crystal; space group; system; theory; computed band gap [eV]; experiment
Al3S4; Fd-3m; -; DFT (PBEsol); 0.0; -
β-Si3N4; -; uniaxial strain ∥ [1-100]: -2.4%; HSE06@PBE; 5.6; unstrained Si3N4 (amorphous): band gap = 5.0 eV (approximate value)
Li4SrSe2I2; P4/mmm; uniaxial strain ∥ [110]: +2%, transverse dimensions constant; HSEsol; 3.0; -
Hf2GeO6; P-3m1; -; DFT (PBE); 2.2; -
cubic LaAlO3; Pm-3m; -; HSE06@PBE; 5.2; LaAlO3 (perovskite): band gap = 5.6 eV (d-state bandgap)
Fe2Co5Cu3; P3m1; at the lattice parameters of Fe2Co5Pd3; DFT (PBEsol); 0.0; -
24R-SiC; R3m; -; r2SCAN meta-GGA; 2.1; band gap = 2.73 eV (24R, indirect, exciton energy gap, free-exciton binding energy not added, low temperature, optical absorption and luminescence)
ScBiAl2O6; R3; -; B3LYP; 4.6; -
defect chalcopyrite CdIn2Te4; I-4; at the lattice parameters of CdGa2Te4; WC; 0.8; unstrained CdIn2Te4 (I-4): band gap = 1.27 eV (optical absorption)
InGaAl4P6; C222; uniaxial strain ∥ [010]: +0.75%; HSE06@PBE; 2.3; -
MgSnO3; Pnma; -; PBE+D3; 1.7; MgSnO3 (phase not stated): optical gap = 3.38 eV (film, direct allowed, spray-deposited from 1:1 Mg:Sn solution, annealed at 500 C, Tauc plot)
TaNb3WC5; R3m; -; r2SCAN meta-GGA; 0.0; -
VNiF; R3m; under biaxial strain of -2.25% in the (0001) plane; DFT (PBEsol); 0.0; -
Hg2ZnTe3; C2; uniaxial strain ∥ [001]: +1%, transverse dimensions constant; PBE0@PBE; 1.4; -
MoCr2Si6; C222; under biaxial strain of -2.4% in the (001) plane; DFT (PBEsol); 0.3; -
GaAl5P3As3; P3m1; pressurized to 4 GPa; r2SCANh; 2.1; -
PbSnO3; I4/m; under biaxial strain of -3% in the (001) plane; DFT (PBEsol); 1.5; unstrained PbSnO3 (Fd-3m): band gap = 2.8 eV (powder, UV-vis diffuse reflectance)
NaBaZrTaO6; F-43m; -; HSE06 hybrid DFT; 4.3; -
LuVS4; I4_1/amd; uniaxial strain ∥ [110]: -1%; rSCAN; 0.8; -
CuAu-type InGaAs2; -; under biaxial strain of -0.75% in the (001) plane; revPBE; 0.0; unstrained Ga0.5In0.5As (alloy, F-43m): band gap = 0.75 eV
Ta2O5; I4/mmm; -; r2SCAN meta-GGA; 2.1; Ta2O5 (phase not stated): band gap = 4.0 eV
RuNiGe2; Pmn21; at 5 GPa; DFT-LDA; 0.0; -
SnGeSi4N8; Pm; ε_biax = +1% in the (001) plane, all other strains zero; DFT (PBE); 2.4; -
GaAl2As3; P3m1; ε_biax = +2.4% in the (0001) plane, all other strains zero; r2SCAN meta-GGA; 1.1; -
CSi5N8; R-3m; -; HSE06 hybrid DFT; 0.7; -
InSe; -; 2D sheet; PBE0@PBE; 3.1; -
Al2GaP3; Imm2; -; HSE06 hybrid DFT; 2.3; -
Ga2AlSb3; Imm2; -; HSE06@PBE; 1.1; -
SiTeH2; P4/mmm; -; DFT (PBE); 0.0; -
Zn4S2SeTe; P1; P1 site ordering, fraction of unlike pairs = 58%; DFT (PBEsol); 0.7; -
WC; R3m; -; vdW-DF-C09; 0.0; WC (P-6m2): band gap = 0 eV (a metal, no gap)
CdCl2; -; 2D sheet, +2% in-plane biaxial strain; HSE06 hybrid DFT; 5.5; -